Computed values

PBEsol gives Li incorporated on the Mg sublattice in wurtzite MgTe (25% Li doping) a lattice constant a of 4.419 Å, a unit cell dimension c of 7.756 Å, an average bond length at the dopant site (4 nearest neighbors) of 2.809 Å and a per-atom volume change ΔV/V$_{0}$ of -1.865 %. TM predicts that the (100) facet of SrMg$_{2}$Zn$_{2}$ (I4/mmm) (13.3 Å thick) has a N(E) within ~0.2 eV of E$_{F}$ of 0.647 states/eV per atom. PBEsol gives CoCu$_{3}$In$_{6}$ (P3m1) a N(E) within ~0.4 eV of E$_{F}$ of 0.316 states/eV per atom. r²SCAN gives Ni$_{4}$AuSn (C2/m) an average volume per atom of 13.1 Å3/atom. PBEsol gives the (110) facet of Sc$_{4}$RuAg$_{3}$ (P4/mmm) (11.5 Å thick) a vacuum work function of 3.74 eV. AM05 gives Pd incorporated on the Sc sublattice in rocksalt ScSe (Fm-3m) (substitution level 1/16) (remark: doubtful: it includes the strain energy of another functional's geometry) a ΔE$_{sub}$ of 1.42 eV. PBEsol predicts that the (101) facet of Ti$_{5}$InBi$_{2}$ (I4/mcm) (12.0 Å thick) has a N(E) within ~0.2 eV of E$_{F}$ of 1.237 states/eV per atom. HSE06 predicts that Ga$_{3}$AlP$_{2}$Sb$_{2}$ (Pmm2) has a calculated widest DOS gap near the Fermi level E$_{F}$ of 0.942 eV and a calculated electronic gap between occupied and empty levels of 0.942 eV. PBEsol predicts that the (11-20) surface of Ti2C (P-3m1) (9.1 Å film) has a calculated VBM–CBM gap of 0.00 eV. r²SCAN predicts that a neutral As-on-Zn antisite in CaZnAsH (R-3m) (supercell of 56 atoms) has an average outward breathing displacement of the defect's nearest neighbours of 1.088 Å and a maximum host-atom displacement of 1.088 Å. MACE-MPA-0 (machine-learned potential) predicts that a neutral Ge vacancy in W$_{3}$MoGe$_{2}$Si$_{6}$ (C2/m) (36-atom simulation cell, with respect to the elemental phases) has a defect formation enthalpy ΔH$_{f}$ of 1.10 eV. r²SCAN gives a neutral Cs interstitial in Cs2NaMnH6 (P-3m1) (60-atom cell) a maximum host-atom displacement of 1.324 Å. HSE06 predicts that Hf incorporated on the Nb sublattice (site 1 of 2) in NbRh (P2/m) (substitution level 1/12) (remark: doubtful: the cells may differ in a second way, such as a distortion that only some of them made, so their differences needn't come from the stated change) has a ΔE$_{sub}$ of -1.26 eV. r²SCAN predicts that the (110) facet of W$_{5}$Ir$_{4}$Ni (P4/mmm) (7.7 Å thick) has a N(E) within ~0.2 eV of E$_{F}$ of 0.790 states/eV per atom. HSE06 predicts that Ba$_{2}$SrCaS$_{4}$ (P2/m) has a calculated widest DOS gap near the Fermi level E$_{F}$ of 3.117 eV and a calculated electronic gap between occupied and empty levels of 3.117 eV. r²SCAN predicts that a neutral O vacancy (next to 3 Sc and 1 Zn) in Sc$_{4}$CdZnO$_{8}$ (F-43m) (28-atom simulation cell, with respect to the elemental phases) has a defect formation enthalpy ΔH$_{f}$ of 6.05 eV. PBEsol+DMFT gives the (11-20) facet of TlMnAsI$_{6}$ (P312) (11.0 Å thick) a largest long-lived d-shell local moment in the paramagnetic state of 4.841 Bohr magnetons and a max. instantaneous d moment of 4.857 Bohr magnetons. HSE06 predicts that a neutral Sn vacancy in CaYPt$_{4}$Sn$_{2}$ (P-6m2) (supercell of 32 atoms) has a N(E) within ~0.4 eV of E$_{F}$ of 0.397 states/eV per atom. r²SCAN gives a neutral Au vacancy in Pt$_{9}$AuCu$_{2}$ (P4/mmm) (supercell of 48 atoms) a N(E) within ~0.4 eV of E$_{F}$ of 0.839 states/eV per atom. r²SCAN predicts that N incorporated on the O sublattice (site 4 of 8) in CdZnGeO$_{4}$ (Cm) (6.25% N doping) has a net spin magnetisation per cell of 1 Bohr magnetons and a highest spin moment of any atom of 0.569 Bohr magnetons. r²SCAN predicts that HfTa$_{2}$MoC$_{3}$ (R3m) has a ΔH$_{f}$ of -0.61 eV per atom. When BaSn3 (P63/mmc) is measured, the volume is 30.93 Å³/atom (120 K, diffraction). PET-OMAD-S (machine-learned potential) predicts that BaSn$_{3}$ (P6$_{3}$/mmc) has an average volume per atom of 30.6 Å3/atom. HSE06 gives BaYbLuNiO$_{5}$ (Imm2) (remark: doubtful: the pseudopotential, basis or grid may have caused an error) a crystallographic density D$_{x}$ of 8.754 g/cm^3, a mean nearest-neighbour distance of 2.183 Å, a lattice constant a of 3.735 Å, a cell parameter along the b axis of 5.673 Å, a unit cell dimension c of 11.17 Å and an average distance between Yb and its 7 nearest neighbours of 2.306 Å. r²SCAN predicts that U$_{2}$Ir$_{2}$Ga (P4/mbm) (remark: doubtful: it includes the strain energy of another functional's geometry) has a ΔH$_{f}$ of -0.62 eV per atom. MS0 gives Ti incorporated on the Hf sublattice in full-Heusler HfNi$_{2}$Sn (substitution level 1/8) (remark: doubtful: it includes the strain energy of another functional's geometry) a ΔE$_{sub}$ of 0.15 eV. HSE06 gives Ti incorporated on the Zr sublattice (9-fold site) in Zr$_{2}$Ni$_{2}$Si$_{3}$ (P2$_{1}$/m) (substitution level 1/8) a N(E) within ~0.4 eV of E$_{F}$ of 0.318 states/eV per atom. SevenNet-l3i5 (machine-learned potential) predicts that Ti6AlGaC (F-43m) has a transverse elastic wave velocity in the polycrystal of 2.511 km s⁻¹ and a Debye temperature Θ$_{D}$ from the average sound velocity of 338.2 K. r²SCAN predicts that the (001) facet of perovskite YbVO$_{3}$ (10.3 Å thick) has a calculated VBM–CBM gap of 0.00 eV. PBEsol predicts that Fr$_{4}$NaAg$_{3}$S$_{4}$ (C2/m) has a B$_{0}$ of 15 GPa. WC predicts that the (11-20) facet of Au$_{3}$Ag$_{3}$In$_{2}$ (P3m1) (7.4 Å thick) has a N(E) within ~0.2 eV of E$_{F}$ of 0.299 states/eV per atom. mBEEF predicts that the (100) facet of Cs$_{2}$CaClI$_{3}$ (Immm) (10.7 Å thick) has an ionization potential (IP) of 5.90 eV. LDA predicts that the (11-20) surface of CaHgBr2 (R-3m) (18.7 Å film) (remark: doubtful: the cells may differ in a second way, such as a distortion that only some of them made, so their differences needn't come from the stated change) has an ionization potential (IP) of 4.67 eV.